First-principles data

With r2SCAN meta-GGA, we obtain for triclinic CaCuF6 (P-1, no. 2) a single-crystal elastic constant C44 of 50.0 GPa, a single-crystal elastic constant C55 of 21.3 GPa, a single-crystal elastic constant C66 of 8.7 GPa, a single-crystal elastic constant C14 of 12.4 GPa, a single-crystal elastic constant C15 of 24.2 GPa and a single-crystal elastic constant C16 of 17.3 GPa.

Calculations on rhombohedral Y3Mg2VS8 (R-3m, no. 166) with r2SCAN meta-GGA yield a bulk modulus B0 of 69 GPa.

Calculations on orthorhombic Ca3Mn2O7 (Cmc21, no. 36) with r2SCAN+U yield a largest sphere-integrated spin magnetic moment of 2.52 μ_B, an average spin splitting in the highest 1 eV of occupied states of 0.015 eV, a mean spin splitting ⟨ΔEs⟩ of the empty bands (lowest 1 eV) of 0.005 eV and a ΔE (lowest non-altermagnetic order minus lowest altermagnetic order) of -0.1 meV per magnetic atom.

Experimentally, Cs3Cu2I5 (Pnma) has an optical gap of 4.1 eV (300 K, lowest peak of the photoluminescence excitation spectrum). With r2SCAN+rVV10, we obtain for orthorhombic Cs3Cu2I5 (Pnma, no. 62) a calculated bandgap energy of 2.95 eV.